PBEsol predicts that trigonal ordered Sn₀.₅Si₁.₅Ge₃Pb (P31m) (-0.8% biaxial strain parallel to (0001)) has a V/N of 25.2 A^3/atom.
optB88-vdW gives tetragonal ordered TlBr₀.₅Cl₀.₅ (P4/mmm) a V/N of 30.1 A^3/atom.
LDA gives trigonal B1 Ga3 In2 Sb6 (P3m1) a V/N of 28.0 A^3/atom.
GFN1-xTB (tight binding) predicts that tetragonal Ge5 Si1 (I4̄m2) (at 1.5 gigapascals) has a V/N of 23.5 A^3/atom.
PBEsol predicts that trigonal Al1 In4 N6 Sc1 (P3m1) (at 20 gigapascals) has a V/N of 12.9 A^3/atom.
r2SCAN gives antifluorite Mg2Sn (Fm-3m) a V/N of 25.8 A^3/atom. Experiment gives it a volume of 25.73 Å³/atom (diffraction).
rigid-ion Morse (force field) predicts that monoclinic Mg1 O3 Zn2 (C2/m) (-0.8% axial strain in the [100] direction) has a V/N of 9.2 A^3/atom.
PET-OMat-S (machine-learned potential) predicts that C14 ScFe₂ (P6₃/mmc) (-3% biaxial strain parallel to (101̄0)) has a V/N of 13.4 A^3/atom. In the lab, unstrained ScFe2 (Fd-3m) shows a volume of 14.53 Å³/atom (diffraction).
PBEsol gives tetragonal ordered Hf₀.₇₅Zr₀.₂₅O₂ (P4̄2m) a V/N of 11.0 A^3/atom.
MACE-MPA-0 (machine-learned potential) gives trigonal Al2 La1 Lu1 O6 (P3̄m1) a V/N of 12.5 A^3/atom.
MACE-MPA-0+D3(BJ) (machine-learned potential) gives orthorhombic scandium orthotantalate (ScTaO₄) (Cmc2₁) a V/N of 12.8 A^3/atom.
r2SCAN gives tetragonal Cu4 Nb2 Ta1 Ti1 (P4mm) a V/N of 14.8 A^3/atom.